[PET-OMat-S (machine-learned potential)] In2BN3 (P63mc, No. 186) (remark: without LO-TO splitting): highest phonon wavenumber at q = 0 (without LO–TO splitting) = 1180 cm^-1
[revPBE] HgMn2SeTe2 (P3m1, No. 156) (remark: not the ground state): net spin moment = 1.66 μB per atom
[hybrid DFT (HSE06)] InBiPBr, 2D form, on the lattice of InBiPCl: theoretical energy gap = 0.00 eV
[DFT-PBE] CuCoOSe (R3m, No. 160): theoretical min. direct gap = 0.576 eV
[DFT-PBEsol] cubic diamond (C) (remark: doubtful: it includes the strain energy of another functional's geometry): energy per atom referenced to form 1 in space group R-3m = 18.15 meV atom⁻¹
[DFT-PBE] Mg8Ni4C (Fd-3m): maximum local spin moment = 0.000 Bohr magnetons
[DFT (LDA)] 8H-ZnS, at 2 GPa: CBM effective mass = 0.18 m₀; vs measured: ZnS (phase not stated) at ambient pressure: electron mass = 0.28 m_e (300 K)
[DFT-PBEsol] Ca2VN3 (C2/c), +0.75% biaxial strain in the (001) plane: unit-cell parameter a = 5.584 Å, lattice constant b = 10.40 Å, c-axis length = 11.45 Å, theoretical density = 3.462 g/cm3, mean NN distance = 1.989 Å, distance from vanadium to the closest atom in its first coordination shell = 1.740 Å; vs measured: Ca2VN3 (C2/c): a = 5.595, b = 10.41, c = 11.622 Å (powder, 293 K, diffraction, on the paper's own axes)
[WC] Li3Co2CuO6 (C2/m): maximum local spin moment = 0.757 Bohr magnetons
[rigid-ion Morse (force field)] SrCaZrTiO6 (F-43m, No. 216): atomic volume = 12.9 Å3/atom
[PBE+U] SnSiO4 (Cmmm): atomic volume = 10.2 Å3/atom
[DFT-PBE] Nb5CN4 (R-3m, No. 166), on the lattice of Hf5CN4: average DOS within approximately ±0.2 eV of the Fermi level = 0.503 states/eV per atom
[DFT (r2SCAN)] W2MoO9 (P-3m1, No. 164): atomic volume = 13.7 Å3/atom
[DFT-PBEsol] TiHfSi (P63/mmc, No. 194), +2.4% biaxial strain in the (0001) plane: lattice strain Δd/d_0 of the (0001) planes = -1.446 %
[r2SCAN+rVV10] Ba2Bi2Te5 (P-3m1, No. 164), on the lattice of Pb2Bi2Te5: average DOS within approximately ±0.2 eV of the Fermi level = 1.056 states/eV per atom
[DFT-PBEsol] YPt2Si2 (P4/nmm, No. 129): theoretical energy gap = 0.00 eV; vs measured: band gap = 0 eV (a metal, no gap)
[GFN1-xTB (tight binding)] Al6P2NAs3 (P31m, No. 157): minimum optical phonon frequency ω_min at the Γ point (imaginary modes negative) = 68.97 cm^-1
[PET-MAD-S 1.6 (machine-learned potential)] Mg6ZnO7 (R-3m, No. 166): atomic volume = 9.4 Å3/atom
[DFT-PBEsol] KAlO2 (Fd-3m) (remark: doubtful): m_h* (harmonic average over directions) = 1.732 m₀
[PET-OMAD-S (machine-learned potential)] NaCl-type SrSe: polycrystalline P-wave velocity = 4.046 km s⁻¹, transverse sound velocity v_t of the polycrystalline aggregate = 2.398 km s⁻¹, Debye temperature from elastic wave velocities = 255.2 K
[DFT-PBE] ZrWTe8 (P422): average DOS within approximately ±0.2 eV of the Fermi level = 0.282 states/eV per atom
[PET-MAD-S 1.6 (machine-learned potential)] Li2TiMoO6 (P4/mmm, No. 123), at 20 GPa: atomic volume = 10.3 Å3/atom
[DFT-PBEsol] FePt3B4 (Cm, No. 8): theoretical density = 14.14 g/cm3, mean NN distance = 2.008 Å, unit-cell parameter a = 6.827 Å, lattice constant b = 6.351 Å, c-axis length = 3.916 Å, lattice parameter β (conventional cell) = 108.9 deg
[SevenNet-l3i5 (machine-learned potential)] LaZn2 (Imma), at 2 GPa: atomic volume = 21.7 Å3/atom; vs measured: LaZn2 (Imma) at ambient pressure: volume = 23.00 Å³/atom (diffraction)